Calculated properties

Calculations on the (010) surface plane of ordered Cd0.25Zn0.75O [Cm, No. 8] (6.6 Å thick) with DFT (PBEsol) yield a calculated smallest direct gap of 1.128 eV. Experiment gives Cd0.25Zn0.75O (alloy, P63mc) a band gap of 2.46 eV (film, near-band-edge luminescence).